Simulation summary

LiNiAl2O4 in C2/m by r2SCAN+U → computed smallest direct gap 1.12 eV
yttrium vanadium telluride Y<sub>2</sub>VTe<sub>5</sub> in R-3m by r2SCAN+rVV10 (remark: the magnetic order is undecided) → highest magnetic moment on any atom 1.93 μ_B, magnetisation μ<sub>0M</sub> 0.07 T, magnitude of the spin polarisation P at the Fermi energy 44 %, energy advantage of parallel spin alignment over the best alternative arrangement 0.0 meV per magnetic atom
Cr<sub>2</sub>FePdPtTe<sub>4</sub> in P3m1 by r2SCAN → shear modulus G 12 GPa, Young's modulus (Y) 32 GPa
La2MgNiO5 in P21/m by r2SCAN+U → calculated density 6.00 g cm⁻³, formation energy ΔE<sub>cp</sub> relative to the most competing phases 60 meV atom⁻¹
zinc cobalt oxide ZnCoO<sub>2</sub> in P3m1 by r2SCAN+U → shear modulus G 38 GPa, Young's modulus (Y) 104 GPa
ordered W<sub>0.5</sub>Mo<sub>0.5</sub>Fe in R3m by PBEsol → incompressibility 289 GPa
Sb<sub>4</sub>Te<sub>3</sub> in R-3m by r2SCAN+rVV10 → cell volume per atom 32.2 Å³ per atom; vs experiment: volume = 31.50 Å³/atom (293 K, diffraction)
dolomite-type B<sub>2</sub>BaO<sub>6</sub>Ti by HSE06 → computed smallest direct gap 4.24 eV